{"compound": "Li5PS", "space_group": "P4/mmm", "method": "r²SCAN", "volume [Å³ per atom]": 14}
{"compound": "WPt₂", "space_group": "Immm, No. 71", "method": "AM05", "volume [Å³ per atom]": 15}
{"compound": "PbHg₃S₂Te₂", "space_group": "R3m, No. 160", "method": "PET-MAD-S 1.6 (machine-learned potential)", "volume [Å³ per atom]": 33}
{"compound": "ordered CdBeS₀.₅Se₁.₅", "space_group": "Amm2, No. 38", "method": "PET-MAD-S 1.6 (machine-learned potential)", "volume [Å³ per atom]": 22}
{"compound": "Y₂NiZn", "space_group": "Fm-3m, No. 225", "method": "BLYP", "volume [Å³ per atom]": 22}
{"compound": "zincblende BeS", "space_group": "F-43m, No. 216", "method": "AFQMC", "volume [Å³ per atom]": 14}
{"compound": "S", "space_group": "P3₂21, No. 154", "method": "rVV10", "remark": "doubtful: it relaxed to a cell whose proportions differ from the given one's by over 8%", "volume [Å³ per atom]": 24, "observed": "S (Fddd): volume 25.52 Å³/atom (diffraction)"}
{"compound": "ordered Ga₀.₆Al₀.₄P₀.₄Sb₀.₆", "space_group": "R3m, No. 160", "system": "(0001)-plane biaxial strain: -0.5%", "method": "GGA-PBEsol", "volume [Å³ per atom]": 25}